{"formula": "Cd6Se5Te", "sg": "Cm, monoclinic", "case": "-0.8% isotropic strain within the (100) plane", "xc": "DFT (LDA)", "length of lattice vector a [Å]": 22.55, "length of lattice vector b [Å]": 4.275, "lattice constant c [Å]": 6.983, "crystal density [g/cm3]": 5.904, "nearest-neighbor distance averaged over all atoms [Å]": 2.615, "distance from tellurium to the closest atom in its first coordination shell [Å]": 2.735}
{"formula": "In2GaSb3", "sg": "Cc, monoclinic", "xc": "DFT (r2SCAN)", "length of lattice vector a [Å]": 13.56, "length of lattice vector b [Å]": 7.831, "lattice constant c [Å]": 8.697, "crystal density [g/cm3]": 5.582, "nearest-neighbor distance averaged over all atoms [Å]": 2.714, "conventional unit-cell parameter β [deg]": 121.1}
{"formula": "Mn3WO6", "sg": "R3, rhombohedral", "xc": "DFT (PBEsol)", "length of lattice vector a [Å]": 5.204, "lattice constant c [Å]": 14.01, "crystal density [g/cm3]": 6.741, "nearest-neighbor distance averaged over all atoms [Å]": 1.974, "experimental value": "a = 5.323, c = 14.059 Å (Ni3TeO6-type, 290 K, hexagonal setting, combined synchrotron X-ray and neutron powder Rietveld refinement)"}
{"formula": "HfNb5CN5", "sg": "P3m1, trigonal", "case": "under an applied pressure of 12 GPa", "xc": "DFT (r2SCAN)", "length of lattice vector a [Å]": 3.107, "lattice constant c [Å]": 15.19, "crystal density [g/cm3]": 9.477, "nearest-neighbor distance averaged over all atoms [Å]": 2.176, "distance from hafnium to the closest atom in its first coordination shell [Å]": 2.176, "longest Hf bond length in the first coordination shell [Å]": 2.199}
{"formula": "Na2HgO2", "sg": "I4/mmm, tetragonal", "case": "+2.4% isotropic strain within the (001) plane", "xc": "DFT (PBE)", "length of lattice vector a [Å]": 3.551, "lattice constant c [Å]": 13.43, "crystal density [g/cm3]": 5.465, "nearest-neighbor distance averaged over all atoms [Å]": 2.139, "distance from mercury to the closest atom in its first coordination shell [Å]": 2.008, "longest Hg bond length in the first coordination shell [Å]": 2.008, "experimental value": "unstrained Na2HgO2 (I4/mmm): a = 3.413, c = 13.3 Å (diffraction)"}
{"formula": "hexagonal ScMnO3", "xc": "PBE+U", "length of lattice vector a [Å]": 5.917, "lattice constant c [Å]": 11.28, "experimental value": "a = 5.826, c = 11.18 Å (hexagonal)"}
{"formula": "NaBe3NiF9", "sg": "P-6c2", "xc": "PBE+U", "length of lattice vector a [Å]": 6.426, "lattice constant c [Å]": 9.676}
{"formula": "ordered Sr0.5Ca0.5RuO3", "sg": "P4/mmm, tetragonal", "case": "under an applied pressure of 8 GPa", "xc": "DFT (PBEsol)", "length of lattice vector a [Å]": 3.841, "lattice constant c [Å]": 7.677, "crystal density [g/cm3]": 6.244, "nearest-neighbor distance averaged over all atoms [Å]": 2.073, "distance from oxygen to the closest atom in its first coordination shell [Å]": 1.906, "longest O bond length in the first coordination shell [Å]": 1.932}
{"formula": "MnSbO3", "sg": "R3m", "case": "-3% biaxial strain in the (0001) plane", "xc": "DFT (PBEsol)", "length of lattice vector a [Å]": 5.378, "lattice constant c [Å]": 7.202, "crystal density [g/cm3]": 6.204, "nearest-neighbor distance averaged over all atoms [Å]": 1.950, "distance from antimony to the closest atom in its first coordination shell [Å]": 2.084, "longest Sb bond length in the first coordination shell [Å]": 2.084}
{"formula": "Cr3PtN", "sg": "Pm-3m, cubic", "case": "spin-restricted", "xc": "DFT (PBE)", "length of lattice vector a [Å]": 3.835, "crystal density [g/cm3]": 10.74, "nearest-neighbor distance averaged over all atoms [Å]": 2.077, "experimental value": "Cr3PtN (Pm-3m): a = 3.879 Å (experimental column of Table 9.1)"}
{"formula": "PtNi3Si4", "sg": "R3, rhombohedral", "case": "-3% isotropic strain within the (0001) plane", "xc": "DFT (PBEsol)", "length of lattice vector a [Å]": 6.307, "lattice constant c [Å]": 8.244, "crystal density [g/cm3]": 8.481, "nearest-neighbor distance averaged over all atoms [Å]": 2.366, "distance from platinum to the closest atom in its first coordination shell [Å]": 2.435, "longest Pt bond length in the first coordination shell [Å]": 2.834}
{"formula": "CsInOS", "sg": "Pmm2", "case": "at 4.5 GPa", "xc": "DFT (PBE)", "length of lattice vector a [Å]": 3.536, "length of lattice vector b [Å]": 3.961, "lattice constant c [Å]": 7.218, "crystal density [g/cm3]": 4.858, "nearest-neighbor distance averaged over all atoms [Å]": 2.357, "distance from cesium to the closest atom in its first coordination shell [Å]": 2.764}
{"formula": "Al6PAs3Sb2", "sg": "Pmm2, orthorhombic", "case": "+1.2% [010] uniaxial strain", "xc": "DFT (LDA)", "length of lattice vector a [Å]": 4.138, "length of lattice vector b [Å]": 4.088, "lattice constant c [Å]": 17.13, "crystal density [g/cm3]": 3.789, "nearest-neighbor distance averaged over all atoms [Å]": 2.487, "distance from aluminum to the closest atom in its first coordination shell [Å]": 2.406}
{"formula": "Cu2PBr", "sg": "P-6m2, hexagonal", "xc": "PBE+D3(BJ)", "length of lattice vector a [Å]": 3.934, "lattice constant c [Å]": 18.03, "crystal density [g/cm3]": 4.905, "nearest-neighbor distance averaged over all atoms [Å]": 2.308, "distance from copper to the closest atom in its first coordination shell [Å]": 2.271, "longest Cu bond length in the first coordination shell [Å]": 2.663}
{"formula": "InBPAs", "sg": "P3m1, trigonal", "xc": "DFT (PBE)", "length of lattice vector a [Å]": 3.663, "lattice constant c [Å]": 6.650, "crystal density [g/cm3]": 4.976, "nearest-neighbor distance averaged over all atoms [Å]": 2.229}
{"formula": "BVO4", "sg": "Cmmm, orthorhombic", "case": "under an applied pressure of 15 GPa", "xc": "DFT (PBEsol)", "length of lattice vector a [Å]": 5.824, "length of lattice vector b [Å]": 6.095, "lattice constant c [Å]": 2.534, "crystal density [g/cm3]": 4.643, "nearest-neighbor distance averaged over all atoms [Å]": 1.708}
{"formula": "ordered Cd0.2Zn0.8S0.8Te0.2", "sg": "R3m, rhombohedral", "xc": "DFT (PBE)", "length of lattice vector a [Å]": 4.019, "lattice constant c [Å]": 49.56, "crystal density [g/cm3]": 4.525, "nearest-neighbor distance averaged over all atoms [Å]": 2.407, "distance from zinc to the closest atom in its first coordination shell [Å]": 2.342, "longest Zn bond length in the first coordination shell [Å]": 2.658}
{"formula": "ordered In0.5Ga0.5P0.5As0.5", "sg": "P3m1, trigonal", "case": "under an applied pressure of 1 GPa", "xc": "DFT (PBEsol)", "length of lattice vector a [Å]": 4.034, "lattice constant c [Å]": 6.715, "crystal density [g/cm3]": 5.095, "nearest-neighbor distance averaged over all atoms [Å]": 2.459, "distance from phosphorus to the closest atom in its first coordination shell [Å]": 2.432, "longest P bond length in the first coordination shell [Å]": 2.535}
{"formula": "Bi2AlFeO6", "sg": "R3, rhombohedral", "case": "-3% [0001] uniaxial strain", "xc": "DFT (PBEsol)", "remark": "not the ground state", "length of lattice vector a [Å]": 5.501, "lattice constant c [Å]": 13.15, "crystal density [g/cm3]": 8.626, "nearest-neighbor distance averaged over all atoms [Å]": 2.003, "distance from bismuth to the closest atom in its first coordination shell [Å]": 2.338, "longest Bi bond length in the first coordination shell [Å]": 2.431}
{"formula": "InGaS3", "sg": "C2/m, monoclinic", "xc": "DFT (r2SCAN)", "length of lattice vector a [Å]": 15.62, "length of lattice vector b [Å]": 3.819, "lattice constant c [Å]": 7.405, "crystal density [g/cm3]": 4.340, "nearest-neighbor distance averaged over all atoms [Å]": 2.429, "conventional unit-cell parameter β [deg]": 103.4}
{"formula": "CaH2GeO4", "sg": "I-42d, tetragonal", "case": "under an applied pressure of 6 GPa", "xc": "DFT (r2SCAN)", "length of lattice vector a [Å]": 6.983, "lattice constant c [Å]": 6.356, "crystal density [g/cm3]": 3.830, "nearest-neighbor distance averaged over all atoms [Å]": 1.415, "average nearest-neighbor distance at the 8-coordinate Ca site [Å]": 2.450}
{"formula": "LaCo3Pb2", "sg": "P6/mmm, hexagonal", "case": "under an applied pressure of 3 GPa", "xc": "DFT (PBEsol)", "length of lattice vector a [Å]": 5.633, "lattice constant c [Å]": 3.958, "crystal density [g/cm3]": 11.15, "nearest-neighbor distance averaged over all atoms [Å]": 2.677, "average nearest-neighbor distance at the 8-coordinate Co site [Å]": 2.689}
{"formula": "HfMoN2", "sg": "P-6m2, hexagonal", "xc": "DFT (PBEsol)", "length of lattice vector a [Å]": 2.927, "lattice constant c [Å]": 5.769, "crystal density [g/cm3]": 11.73, "nearest-neighbor distance averaged over all atoms [Å]": 2.189, "distance from hafnium to the closest atom in its first coordination shell [Å]": 2.291, "longest Hf bond length in the first coordination shell [Å]": 2.291}
{"formula": "Sc2GeSiO7", "sg": "Cm, monoclinic", "case": "+0.8% isotropic strain within the (001) plane", "xc": "DFT (PBEsol)", "length of lattice vector a [Å]": 6.514, "length of lattice vector b [Å]": 8.673, "lattice constant c [Å]": 4.789, "crystal density [g/cm3]": 3.809, "nearest-neighbor distance averaged over all atoms [Å]": 1.754, "distance from silicon to the closest atom in its first coordination shell [Å]": 1.612}